Calculated properties

When O5 Ru1 Sr3 [P63/mmc] is calculated with r²SCAN, the mean atomic volume is 16.1 Å3/atom.

We ran r²SCAN+U on Bi2 Co1 Mn1 O6 [C2/c] and found that its mean atomic volume is 11.9 Å3/atom.

When C6 Ca1 Fe3 La2 [Amm2] is calculated with r²SCAN, the mean atomic volume is 13.9 Å3/atom.

We ran PBEsol on C1 Fe1 Th1 [P42/mmc] and found that its mean atomic volume is 16.4 Å3/atom.

When AlMo3O6 [C2/m] is calculated with r²SCAN, the mean atomic volume is 11.0 Å3/atom.

We ran r²SCAN on NiZrN2 [I41/amd] and found that its mean atomic volume is 10.8 Å3/atom.

We ran r²SCAN on Co4 Ge1 Mn2 Si1 [P4/mmm] and found that its mean atomic volume is 11.2 Å3/atom.

We ran r²SCAN+U+rVV10 on GaV2O4 [P2/c] and found that its mean atomic volume is 10.6 Å3/atom.

When Cu3TaO4 [C2/c] is calculated with r²SCAN, the mean atomic volume is 12.9 Å3/atom.

We ran r²SCAN on Li15 Pd1 Te8 [P42/mcm] and found that its mean atomic volume is 23.1 Å3/atom.

We ran r²SCAN on Co3 Ru1 Y2 [R-3m] and found that its mean atomic volume is 16.2 Å3/atom.

When F1 Sb1 Sr2 [P42/mmc] is calculated with r²SCAN, the mean atomic volume is 30.5 Å3/atom.

When Ag2 Ge2 Ru1 S5 [P1] is calculated with r²SCAN+rVV10, the mean atomic volume is 19.9 Å3/atom.

When Ge1 V1 [Pm-3m] is calculated with r²SCAN, the mean atomic volume is 15.0 Å3/atom.

When Ge1 Pd1 Sn1 [Pmn21] is calculated with PBEsol, the mean atomic volume is 19.7 Å3/atom.

Experiment gives Te1 Zn1 (F-43m) a volume of 28.22 Å³/atom (diffraction). When Te1 Zn1 [R3m] is calculated with HSE06+D3, the mean atomic volume is 27.5 Å3/atom.

We ran r²SCAN on Mo2 O4 Sr1 [P1] and found that its mean atomic volume is 13.0 Å3/atom.

Experimentally, F2 Mg1 (P42/mnm) has a volume of 10.88 Å³/atom (diffraction). When F2 Mg1 [I-42d] is calculated with r²SCAN, the mean atomic volume is 17.1 Å3/atom.

When Ni2CuC2 [R-3m] is calculated with r²SCAN+rVV10, the mean atomic volume is 9.4 Å3/atom.

When MoOBr3 [P42nm] is calculated with r²SCAN+U+rVV10, the mean atomic volume is 25.4 Å3/atom.

When Co2 O6 Sb1 [P-31m] is calculated with r²SCAN, the mean atomic volume is 9.4 Å3/atom.

When Ta2ON2 [Pca21] is calculated with r²SCAN, the mean atomic volume is 11.4 Å3/atom.

When N4 Ni1 W1 Zr1 [I4/mcm] is calculated with r²SCAN, the mean atomic volume is 11.2 Å3/atom.

When Cl14 Ni2 W3 [P-1] is calculated with r²SCAN+U+rVV10, the mean atomic volume is 25.0 Å3/atom.

We ran r²SCAN+U+rVV10 on Ni2 O5 Sn1 [P-3m1] and found that its mean atomic volume is 11.0 Å3/atom.

When BeNiHfS4 [Pnma] is calculated with r²SCAN+rVV10, the mean atomic volume is 17.6 Å3/atom.

When GeSb2S7 [P1] is calculated with r²SCAN+rVV10, the mean atomic volume is 25.9 Å3/atom.

We ran r²SCAN on AgCuPdO2 [C2/m] and found that its mean atomic volume is 12.6 Å3/atom.

When Ge1 Mn2 Se6 Ta1 [P-1] is calculated with r²SCAN+rVV10, the mean atomic volume is 22.9 Å3/atom.

When As2 O5 Pt1 Sr1 [Pnma] is calculated with r²SCAN, the mean atomic volume is 16.8 Å3/atom.

We ran r²SCAN on Co3 Tc1 Th1 [P-6m2] and found that its mean atomic volume is 16.7 Å3/atom.

When Cs4SiTe4 (P-43n) is measured, the volume is 47.64 Å³/atom (293 K, diffraction). When Cs4SiTe4 [P-43n] is calculated with r²SCAN, the mean atomic volume is 49.3 Å3/atom.